DFT results

formula  space group  case  theory  result  lab value
Hf2TiGeO8  #3  -  HISS  calculated largest gap near EF 5.670 eV; calculated occupied-unoccupied gap 5.670 eV  -
K2PbHfSe4  #10  neutral vacant Hf site (VHf), 32-atom host supercell  HSE06  calculated largest gap near EF 1.992 eV; calculated occupied-unoccupied gap 0.000 eV  -
Sb2Se2Te  #160  As atom occupying a Sb lattice site (AsSb) (next to 3 Se and 3 Te), on 1 of 14 sublattice sites  PBEsol+D3(BJ)  calculated largest gap near EF 0.393 eV; calculated occupied-unoccupied gap 0.393 eV  -
Rb2CdCl2Br2  #139  neutral vacant Br site (VBr), 35-atom host supercell  HSE06  calculated largest gap near EF 3.344 eV; max. atomic spin moment ms 0.144 μ_B  -
Bi2SSe2  #12  Pb atom occupying a Bi lattice site (PbBi), on 1 of 14 sublattice sites  HSE06  calculated largest gap near EF 0.905 eV; calculated occupied-unoccupied gap 0.000 eV  -
Ga3AlP4  #2  -  r2SCAN+D4  calculated largest gap near EF 0.905 eV; calculated occupied-unoccupied gap 0.905 eV  -
Cs2SeF2Cl4  #139  -  vdW-DF-cx  calculated largest gap near EF 2.752 eV; calculated occupied-unoccupied gap 2.752 eV  -
In2Ga4P5Sb  #8  Pb atom occupying a Ga lattice site (PbGa) (site 4 of 4), on 1 of 12 sublattice sites  HSE06  calculated largest gap near EF 0.497 eV; calculated occupied-unoccupied gap 0.000 eV  -
BaHgSe2  #26  Cd atom occupying a Hg lattice site (CdHg) (3-fold site), 25% Cd substitution  HSE06  calculated largest gap near EF 1.696 eV; calculated occupied-unoccupied gap 1.696 eV  undoped BaHgSe2 (Pmc21): band gap 1.56 eV (optical diffuse reflectance spectroscopy)
PbHgSSe  P3m1  Ag substituting for Pb, 1 in 9  PBEsol  calculated largest gap near EF 0.724 eV; calculated occupied-unoccupied gap 0.000 eV  -
NaGeSb  #186  -  HSE06  calculated largest gap near EF 0.366 eV; calculated occupied-unoccupied gap 0.366 eV  -
wurtzite-stannite MgCu2SiS4  -  Ti atom occupying a Si lattice site (TiSi), on 1 of 4 sublattice sites  HSEsol  calculated largest gap near EF 2.465 eV; calculated occupied-unoccupied gap 2.465 eV  undoped MgCu2SiS4 (Pmn21): optical gap 3.2 eV (at an unstated temperature, by diffuse reflectance)
K2ZnGe2O6  #20  In atom occupying a Zn lattice site (InZn), on 1 of 4 sublattice sites  r2SCAN  calculated largest gap near EF 3.108 eV; calculated occupied-unoccupied gap 0.000 eV  -
Sc6ReO12  #148  -  HSE06  calculated largest gap near EF 1.825 eV; calculated occupied-unoccupied gap 1.586 eV; max. atomic spin moment ms 0.549 μ_B  -
2H-tin disulfide  -  Si atom occupying a Sn lattice site (SiSn), 11.1% Si substitution  HSE06  calculated largest gap near EF 2.228 eV; calculated occupied-unoccupied gap 2.228 eV  undoped SnS2 (berndtite, P-3m1): band gap 2.1 eV
Ga5AlN6  #21  -  HSE06  calculated largest gap near EF 3.410 eV; calculated occupied-unoccupied gap 3.410 eV  -